Within r²SCAN-L, tetragonal Ag2KSbSe4 (space group I-42m) (-1% isotropic strain within the (100) plane) is found to have a volume of 29.4 Å^3/atom.

Y4HfRu (space group P4/mmm) was studied in PBEsol, where its volume equals 25.9 Å^3/atom.

AuCu3Zn4 (space group P4/mmm) was studied in SG4, where its volume equals 13.2 Å^3/atom.

tetragonal GaIn2N4Y (space group P-42m) was studied in HSE06, where its volume equals 15.0 Å^3/atom.

La6Zn4AlGa (space group I4/mmm) was studied in HSE06, where its volume equals 27.1 Å^3/atom.

Within LDA, FeB-type BHf is found to have a volume of 12.4 Å^3/atom.

tetragonal AgAlMg2Se4 (space group I-42m) (+0.8% isotropic strain within the (001) plane) was studied in TPSS, where its volume equals 26.0 Å^3/atom.

Within PBEsol, orthorhombic Se2Zr (space group Pbca) is found to have a volume of 22.2 Å^3/atom.

Within r2SCAN, WC-type CMo is found to have a volume of 10.4 Å^3/atom.

monoclinic Pt3S2Se3Te (space group Cm) was studied in r²SCAN+rVV10, where its volume equals 21.2 Å^3/atom.

cubic F6GeSr (space group Fm-3m) (+2.4% isotropic strain within the (111) plane) was studied in PBEsol, where its volume equals 18.7 Å^3/atom.

Within r²SCAN+SOC, orthorhombic HfN4Ti3 (space group Pmmm) is found to have a volume of 10.1 Å^3/atom.

Within PBEsol, orthorhombic GaIn3N3Sb (space group Pmm2) is found to have a volume of 17.6 Å^3/atom.

Within r2SCAN, Si3C2 (space group Cm) (-1.6% biaxial strain in the (001) plane) is found to have a volume of 11.7 Å^3/atom.

hexagonal Cu2Ti (space group P6/mmm) was studied in r2SCAN, where its volume equals 13.0 Å^3/atom.

Within EAM (force field), orthorhombic AuTa3 (space group Cmmm) (remark: doubtful: it relaxed to a cell whose proportions differ from the given one's by over 8%) is found to have a volume of 18.2 Å^3/atom. In experiments on AuTa3 (Pm-3n), the volume is 17.78 Å³/atom (diffraction).

Within r2SCAN, tetragonal Al3CuPtRu (space group I4/mmm) is found to have a volume of 13.4 Å^3/atom.

Within r2SCAN, SnGeS2 (space group Cm) (remark: doubtful: it relaxed to a cell whose proportions differ from the given one's by over 8%) is found to have a volume of 23.4 Å^3/atom.

Within HISS+SOC, Cd3InGa2Sb3S3 (space group Cm) is found to have a volume of 27.7 Å^3/atom.

Within LDA, Ni2AuSn (space group Fm-3m) is found to have a volume of 13.8 Å^3/atom.

orthorhombic B2ReTi (space group Amm2) was studied in HSE06, where its volume equals 9.8 Å^3/atom.

In2SnPb (space group I-4m2) (+1% uniaxial strain along [010]) was studied in r2SCAN, where its volume equals 28.1 Å^3/atom.

orthorhombic BaCdPtSn2 (space group Imm2) was studied in HSE06, where its volume equals 26.8 Å^3/atom.

orthorhombic AgCa2In4Pt (space group Amm2) was studied in SG4, where its volume equals 22.8 Å^3/atom.

orthorhombic AuNb (space group Pmma) was studied in PBEsol, where its volume equals 16.9 Å^3/atom.

tetragonal CuNb2 (space group P4/nmm) was studied in PBEsol, where its volume equals 15.7 Å^3/atom.

Within HSE06, tetragonal AgTiZr (space group P4/mmm) is found to have a volume of 19.2 Å^3/atom.

triclinic Br5ClGaLuRb2 (space group P1) was studied in PBEsol (remark: doubtful), where its volume equals 34.0 Å^3/atom.

Within LDA, In2PbBr6 (space group R3) is found to have a volume of 33.0 Å^3/atom.

Within OFR2, tetragonal BeTe4Zn3 (space group I-42m) (-1% isotropic strain within the (001) plane) is found to have a volume of 26.1 Å^3/atom.

NaAg4Br5 (space group I4/mmm) was studied in GFN1-xTB (tight binding), where its volume equals 24.8 Å^3/atom.

hexagonal AsBa (space group P-6m2) was studied in r2SCAN, where its volume equals 36.5 Å^3/atom.